{"compound": "TlCrVO5", "space_group": "Pmn21", "method": "PBE+U", "highest spin moment of any atom [Bohr magnetons]": 2.080}
{"compound": "RbCr11O17", "space_group": "R3m", "method": "PBE+U", "highest spin moment of any atom [Bohr magnetons]": 3.580}
{"compound": "Mn2Rh3Ga2As", "space_group": "Pbam", "method": "GGA-PBE", "highest spin moment of any atom [Bohr magnetons]": 3.120}
{"compound": "Mn3HgS3Se", "space_group": "Pm", "method": "GGA-PBEsol", "highest spin moment of any atom [Bohr magnetons]": 4.334}
{"compound": "MnPS3", "space_group": "C2/m", "system": "under biaxial strain of +1.6% in the (001) plane", "method": "TASK", "highest spin moment of any atom [Bohr magnetons]": 4.438, "observed": "unstrained MnPS3 (C2/m): ordered moment = 4.43 μB (for Mn, by neutron diffraction)"}
{"compound": "Cr2IrC2", "space_group": "Immm", "method": "GGA-PBE", "highest spin moment of any atom [Bohr magnetons]": 0.740}
{"compound": "CrGeTe3", "system": "two-dimensional structure", "method": "DFT-LDA", "highest spin moment of any atom [Bohr magnetons]": 3.240}
{"compound": "Cr2OSI2", "space_group": "Pmm2", "method": "HSEsol", "highest spin moment of any atom [Bohr magnetons]": 3.148}
{"compound": "Sr2HfMnO6", "space_group": "Fm-3m", "method": "PBE+U", "highest spin moment of any atom [Bohr magnetons]": 3.010}
{"compound": "Ti3VO8", "space_group": "C222", "system": "uniaxial strain ∥ [100]: -1%", "method": "GGA-PBEsol", "highest spin moment of any atom [Bohr magnetons]": 0.841, "strain energy [meV/atom]": 0.580, "uniaxial tensile stress (negative in compression) [GPa]": -1.619}
{"compound": "Na4RuIrO6", "space_group": "C2", "system": "under an applied pressure of 2 GPa", "method": "GGA-PBEsol", "highest spin moment of any atom [Bohr magnetons]": 1.155}
{"compound": "K2MnF4", "space_group": "I4/mmm", "system": "uniaxial ε_[110] = +1.5%, ε_⊥ = 0", "method": "PBEsol+U", "highest spin moment of any atom [Bohr magnetons]": 4.632, "observed": "unstrained K2MnF4 (K2NiF4 type, I4/mmm): ordered moment = 4.54 μB (single crystal, for Mn, 4.2 K, neutron scattering)"}